Computed values

SeO3 (space group P-421c, tetragonal) (under an applied pressure of 2 GPa) was studied in HSE06+D3(BJ), where its calculated electronic band gap equals 4.29 eV.
ZrTi2SnS8 (space group P3m1, trigonal) was studied in LDA, where its calculated electronic band gap equals 0.34 eV.
Within r2SCAN, Co2AuSn4 (space group R-3m, rhombohedral) (under an applied pressure of 5 GPa) is found to have a calculated electronic band gap of 0.00 eV.
Within r2SCAN, WTi4 (space group C2/m) is found to have a calculated electronic band gap of 0.00 eV.
Within HSE06+D3, HfSn4Se10 (space group P-3m1, trigonal) (ε_[1-100] = -4.5%, uniaxial) is found to have a calculated electronic band gap of 0.69 eV.
MgGeO3 (space group P21/m, monoclinic) was studied in HSE06+D3, where its calculated electronic band gap equals 5.21 eV. As measured, MgGeO3 (Pbca) has an optical gap of 5.68 eV (polycrystal, 295 K, diffuse reflectance).
C6H9N3S2 (space group P21, monoclinic) (under biaxial strain of +3% in the (001) plane) was studied in HSE06+D3(BJ), where its calculated electronic band gap equals 2.94 eV.
TaWN (space group P4/nmm, tetragonal) was studied in HSE06, where its calculated electronic band gap equals 0.00 eV.
Within HSE06+D3, C14H18Au2Cl4N2 (space group C2/m, monoclinic) is found to have a calculated electronic band gap of 2.70 eV.
Within PBEsol, ZrTaBSn (space group P3m1, trigonal) (keeping the ZrTaCSn lattice) is found to have a calculated electronic band gap of 0.00 eV.
Within mBJ, 2H-CuGaO2 (space group P63/mmc) (-1% uniaxial strain along [0001]) is found to have a calculated electronic band gap of 1.41 eV. When unstrained CuGaO2 (phase not stated) is measured, the optical gap is 3.6 eV (direct absorption edge, at F and L points).
C5FeO5 (space group C2/c) was studied in DD-r²SCANH, where its calculated electronic band gap equals 6.82 eV.